Formula & Symmetry & System & Method & Mean atomic volume [Å³ per atom] & measured \\
\hline
tetragonal HfSe & I4$_{1}$md & - & N12-SX & 19.1 & - \\
WAlO4 & P21/c & - & HSE06 & 10.1 & WAlO4 (C2/m): volume 9.78 Å³/atom (diffraction) \\
VTlF3 & Pm-3m & - & r²SCAN & 14.6 & - \\
rhombohedral aluminum sulfide (Al$_{2}$S$_{3}$) & R-3 & - & r2SCAN-L & 17.5 & - \\
trigonal ordered GaP$_{0.5}$Sb$_{0.5}$ & P3m1 & -0.5% uniaxial strain parallel to [1-100] & PBEsol & 24.1 & - \\
rhombohedral barium zirconate (BaZrO$_{3}$) & R-3c & - & r²SCAN & 14.9 & BaZrO3 (Pm-3m): volume 14.73 Å³/atom (diffraction) \\
ZrPdAuZn & F-43m & - & AM05 & 16.7 & - \\
monoclinic PdLu & P2$_{1}$/m & - & MACE-MPA-0 (machine-learned potential) & 21.5 & PdLu (Pm-3m): volume 20.04 Å³/atom (diffraction) \\
trigonal ordered Cd$_{0.5}$Hg$_{0.5}$Se & P3m1 & 3/3 superlattice & Stillinger-Weber (force field) & 27.9 & - \\
Au2MgSiO4 & C2/m & - & r²SCAN & 11.3 & - \\
trigonal TaSi$_{2}$C$_{3}$ & P3m1 & +2% uniaxial strain parallel to [0001] & HSE06 & 11.7 & - \\
monoclinic AlPS$_{2}$Se$_{2}$ & C2 & - & PBEsol & 23.8 & - \\
monoclinic MgSrBaB$_{2}$S$_{6}$ & Cm & - & WC & 21.3 & - \\
PdWP2 & P63/mmc & - & HSE06 & 14.9 & - \\
triclinic SnGe$_{2}$Si$_{2}$C & P1 & - & r²SCAN & 19.2 & - \\
monoclinic Bi$_{2}$YLu & C2/m & - & PBEsol & 29.6 & - \\